Simulation summary

When distrontium titanate in Pbam, #55 is calculated with r²SCAN, the computed band gap Eg is 3.1 eV. Measurements on Sr2TiO4 (I4/mmm) find a band gap of 3.25 eV (powder, photoelectrochemical photocurrent spectrum).

When Ba₃BiO in Pm3̄m, #221 is calculated with r²SCAN, the total magnetic moment per atom is 0.0 μB per atom.

When substitutional Sn on the Al site (Sn_Al) in Al₄SbAs₃ in P4̄3m, #215 is calculated with a hydrogen-like model (on r2SCAN+rVV10's band mass) (remark: a hydrogen-like estimate), the donor ionisation energy EC − ED calculated with HSE06 is 0.03 eV and the HSE06 energy separation between the deepest defect level and the nearest band edge is 0.03 eV.

We ran r²SCAN on ScPd6Cu in Fm-3m and found that its formation energy from the elements is -0.4 eV/atom.

We ran r2SCAN+rVV10 on delta-calcium tellurite and found that its shear modulus μ is 17 GPa and its Young's modulus of elasticity is 42 GPa.

We ran r²SCAN on a (100) slab of Nb₃C in Pmmn, #59 (remark: on (100), next to Nb) and found that its Ea(H₂O* dissociation, r2SCAN) is 0.08 eV, its E_ads(dissociated H₂O, adjacent fragments, r2SCAN) is -3.82 eV and its transition-state (TS) energy for H₂O splitting at the r2SCAN level is -0.798 eV.

When LiSr₄B₃N₆ in Im3̄m, #229 is calculated with r²SCAN, the ρ is 3.81 g/cm^3, the energy relative to competing phases is -39 meV atom⁻¹ and the cohesive energy (E_coh) is 5.28 eV/atom. In experiments on LiSr4B3N6 (Im-3m), the density is 3.797 g/cm³ (cubic, X-ray density).

We ran r²SCAN on CaMo₂O₄ in I4̄m2, #119 and found that its wavenumber of the lowest optical phonon at the Γ point is 121 cm^-1.

When Mo₇Cr in R3̄m, #166 is calculated with r²SCAN, the cell volume per atom is 15 Å³ per atom.

We ran r2SCAN+rVV10 on YCuIn₂ in I4/mmm, #139 and found that its formation energy from the elements is -0.5 eV/atom.

When Mg₄HgS₅ in R3m, #160 is calculated with G₀W₀@r2SCAN, the computed Eg^QP (G₀W₀) is 2.73 eV.

When ScWSi in Pnma is calculated with r²SCAN, the cell volume per atom is 17 Å³ per atom.

When 1T-VSe2 in P-3m1 is calculated with r2SCAN+rVV10, the exfoliation energy E_exf (dispersion term omitted) is 5.2 meV Å⁻².

When Y7MoNi8Bi8 in F-43m is calculated with r²SCAN, the bulk modulus B is 86 GPa.

We ran PBEsol on YPd₂Sn in Fm3̄m, #225 and found that its formation energy from the elements is -0.9 eV/atom.

We ran r2SCAN+rVV10 on the (0001) surface of NaRhSe2 in R-3m and found that its surface energy γ is 0.7 J/m².

We ran PBEsol on CdGa₂SnAs₄ in I4̄2m, #121 and found that its shear modulus μ is 31 GPa and its Young's modulus of elasticity is 80 GPa.

When NiGeO₃ in R3̄, #148 is calculated with r2SCAN+U+rVV10, the ρ is 6.23 g/cm^3.

We ran r2SCAN+U, scaled to measurement on columbite-type magnesium metaniobate and found that its photoluminescence (PL) emission energy of divalent manganese from r2SCAN with a Hubbard U correction is 1.73 eV.

We ran r²SCAN on a (041) slab of Ca₂Pt₄Zn₃ in Cmce, #64 and found that its surface energy γ is 1.2 J/m².

We ran r²SCAN on Ni₆AlTe₂ in I4mm, #107 and found that its maximum local moment m_max is 0.24 μB, its saturation magnetization is 0.00 T and its absolute DOS spin polarization at EF is 0.00 %.

We ran r²SCAN on RhZn in Pm-3m and found that its shear modulus μ is 84 GPa and its Young's modulus of elasticity is 220 GPa.

We ran HSE06+D3 on AlGeTe₃ in P3̄1m, #162 and found that its computed band gap Eg is 1.4 eV.

When Bi₃RuTa₁₂O₃₆ in P1, #1 is calculated with r²SCAN (remark: the magnetic order is undecided), the total magnetic moment per atom is 0.1 μB per atom.

When substitutional Ag on the Al site (Ag_Al) in Al₂CS in I4̄2d, #122 is calculated with r2SCAN, against HSE06's band edges, the donor ionization energy is 2.00 eV, the defect acceptor level above the valence band edge is 1.50 eV, the deepest defect level measured from the nearest band edge is 1.02 eV, the peak emission energy Eem of the defect is 1.21 eV and the classical capture barrier is 1.29 eV.

We ran r²SCAN on a (001) slab of Ag₁₆Cu₈TcP₇Se₃₂ in P1, #1 (remark: may be polar) and found that its surface energy γ is 0.5 J/m².

When a (110) slab of Hf₅Zn₃ in P4/mmm, #123 is calculated with r²SCAN, the E_vac − EF is 4.3 eV.

We ran the study of adsorption in HSE06+D4 (starting from r2SCAN's structures) on a (015) slab of La₂CuInSe₅ in Pnma, #62 and found that its adsorption energy of oxygen from HSE06 with the D4 dispersion correction is 0.83 eV, its adsorption energy of sulfur from HSE06 with the D4 dispersion correction is -0.36 eV and its E_ads(O) − E_ads(S) (HSE06+D4) is 1.194 eV.

When Bi4Si3O12 in I-43d is calculated with r2SCAN+rVV10, the DOS effective mass of electrons mde is 10.91 m_e, the hole density-of-states effective mass is 2.59 m_e, the minimum interband spacing to the next-higher band over near-edge electron states is 0.00 eV, the m*e along the lightest axis is 2.27 m_e, the m*e along the heaviest axis is 2.27 m_e and the energy of the lowest opposite-spin conduction state above the conduction band minimum is 0.00 eV.

When wolframite-type nickel(II) tungstate (elements: metals) is calculated with r²SCAN, the formation energy E_f of the most favorable swap defect between two different elements is 4.34 eV.

We ran HSE06 on Mn₂VO₅ in C2/c, #15 and found that its computed direct gap Eg^dir is 2.72 eV, its ρ is 4.10 g/cm^3 and its energy relative to competing phases is 29 meV atom⁻¹.

We ran r²SCAN on barium calcium tungsten oxide in I4/m, #87 and found that its clamped-ion permittivity ε∞ computed with the r2SCAN functional is 4.17.